r2SCAN gives the (001) surface of UWC2 (Pnma) (16.5 Å film) a density of states within about 0.2 eV of the Fermi level of 0.915 states/eV per atom. HSE06 gives the (11-20) facet of trigonal C1 Hf1 N1 Nb1 (P3m1) (6.2 Å film) a work function of 3.92 eV. HISS+SOC predicts that a two-dimensional structure of monoclinic Cu2 Hf1 Se3 (P21/m) (1 layer) has an electron effective mass of 0.35 m_e. r2SCAN+SOC predicts that CuAu-type NbIr has a density of states within about 0.4 eV of the Fermi level of 0.827 states/eV per atom. LDA gives a two-dimensional structure of tetragonal Ag2 Se4 W1 (I-42m) (1 layer) (remark: doubtful: it includes the strain energy of another functional's geometry) a formation energy of 0.01 eV/atom. HSE06 gives orthorhombic strontium peroxide (Cmcm) a calculated band gap of 4.45 eV. rVV10 gives CdSn3At8 (Pm) an electron effective mass of 0.21 m_e. PBEsol predicts that Mo2Sn2Se5S3 (Pm) (remark: doubtful: it includes the strain energy of another functional's geometry) has an energy of mixing from MoSnS4 and MoSnSe4 in the Pmmn structure of 1.708 meV/atom. PBEsol gives tetragonal spinel copper chromite a density of states within about 0.4 eV of the Fermi level of 0.555 states/eV per atom, a spin polarisation near the Fermi level of 98.22 % and a largest spin moment on one atom of 2.307 μB. In experiments on it, the ordered moment is 2.61 μB (for Cr, the total of its ferrimagnetic and antiferromagnetic components, at 2 K, by neutron diffraction, on a powder). r2SCAN+SOC gives the (100) facet of tetragonal Ag4 Al2 La1 (I4/mmm) (7.0 Å film) a work function of 3.86 eV. LDA predicts that monoclinic Au1 Cu2 In4 (C2/m) has a density of states within about 0.2 eV of the Fermi level of 0.356 states/eV per atom. r2SCAN gives the (010) surface of Ba2Ag (Pnma) (4.8 Å film) a calculated band gap of 0.00 eV. LDA predicts that a two-dimensional structure of monoclinic Nb2 S8 Sn1 Ti1 (C2) (2 layers) has a work function of 5.78 eV. r2SCAN gives monoclinic Al5 Co4 Cu1 (C2/m) a lattice constant a of 6.972 Å, a lattice constant b of 4.023 Å, a lattice constant c of 8.567 Å, a density of 6.235 g/cm³, a mean distance to the nearest neighbour of 2.437 Å and a mean distance from Cu to its 8 nearest neighbours of 2.487 Å. vdW-DF3-opt1 predicts that the (100) facet of monoclinic Hf1 Mo8 Nb2 (C2/m) (7.8 Å film) (remark: doubtful: it includes the strain energy of another functional's geometry) has a surface energy of 3.32 J/m2. LDA gives a neutral missing C atom in monoclinic C1 Ge5 Si2 (Pm) (32-atom cell, from the pure elements) (remark: doubtful: it includes the strain energy of another functional's geometry) a formation energy of -0.83 eV.